Calculated properties

| compound | symmetry | system | functional | remark | result | expt. |
|---|---|---|---|---|---|---|
| C12H12O4 | C2/m | external pressure of 4.5 GPa | HSE06+D3 | - | computed direct band gap 5.742 eV | - |
| Ba3SiS4O | R3m | - | PBEsol+SOC | - | computed direct band gap 2.779 eV | - |
| Bi2CN2O2 | P-3m1 | +1.2% isotropic strain within the (10-10) plane | hybrid DFT (HSE06) | - | computed direct band gap 3.240 eV; energy difference ΔE with respect to the unstrained lattice 1.980 meV/atom; mean in-plane stress σ_∥ (positive = tensile) 1.867 GPa | - |
| MgGeN2 | R-3m | +1% uniaxial strain along [1-100] | DD-r2SCANH | - | computed direct band gap 4.866 eV | MgGeN2 (Pna21): band gap 4.28 eV (film, optical transmittance) |
| Y5CsS8 | C2/m | -1.2% isotropic strain within the (001) plane | TASK | - | computed direct band gap 3.450 eV | - |
| SnC | P63/mmc | - | HSEsol | - | computed direct band gap 0.686 eV | - |
| Zr2SrBaO6 | P4/mmm | - | r2SCAN+rVV10 | - | computed direct band gap 3.848 eV | - |
| CdTiO3 | Pnma | +1.6% uniaxial strain along [001] | hybrid DFT (HSE06) | - | computed direct band gap 3.674 eV; median photon energy of the optical transitions 6.868 eV | unstrained CdTiO3 (Pnma): band gap 2.8 eV (powder, diffuse reflectance) |
| ZnAg2SiSSe3 | Cm | +2.4% isotropic strain within the (001) plane | hybrid DFT (HSE06) | - | computed direct band gap 1.835 eV | - |
| methane | I-43m | - | r2SCAN+D3(BJ) | - | computed direct band gap 8.508 eV | - |
| GeSi2O6 | C222 | +1.6% biaxial strain in the (001) plane | HSE06@PBE | - | computed direct band gap 6.699 eV | - |
| Ag5F4I | I4/m | - | M08-SO | - | computed direct band gap 4.794 eV | - |
| C6H12 | P2_1/c | - | MS0 | - | computed direct band gap 7.592 eV | - |
| C8H18N2O4 | C2/m | at 3 GPa | HSE06+D3(BJ) | - | computed direct band gap 6.716 eV | - |
| arsenic(III) fluoride | P6_3 | external pressure of 4 GPa | DFT-LDA | doubtful: it relaxed to a cell whose proportions differ from the given one's by over 8% | computed direct band gap 5.357 eV | - |
| Sr2CaSe3 | Cmcm | +1.12% shear strain between [001] and [010] | DFT (PBEsol) | - | computed direct band gap 1.749 eV | - |
| Pb4GeS5 | I4 | -0.8% isotropic strain within the (001) plane | AM05 | - | computed direct band gap 0.630 eV | - |
| ordered Sc0.625Ga0.375N | P2/m | - | DSH | - | computed direct band gap 2.353 eV | - |
| titanium(II) chloride | Fmm2 | (010) biaxial strain, ε_∥ = +1%, ε_⊥ = 0 | OFR2 | - | computed direct band gap 1.077 eV | - |
| CuAg2PO4 | P1 | - | hybrid DFT (HSE06) | - | computed direct band gap 2.202 eV; m_h* (harmonic average over directions) 2.453 mₑ | - |
| Al3GaSbAs3 | P3m1 | -1.2% isotropic strain within the (0001) plane | DFT (PBEsol) | doubtful: the gap is so narrow that the bands may be crossed or inverted | computed direct band gap 0.062 eV | - |
| thallium(I) hexafluoroantimonate | R-3 | - | DFT (r2SCAN) | - | computed direct band gap 4.918 eV | - |
| tetragonal CHN | I4mm | - | PBE0 | - | computed direct band gap 9.725 eV | - |
| B2PAs | P3m1 | -1.2% isotropic strain within the (0001) plane | HSE06@PBE | - | computed direct band gap 3.330 eV | - |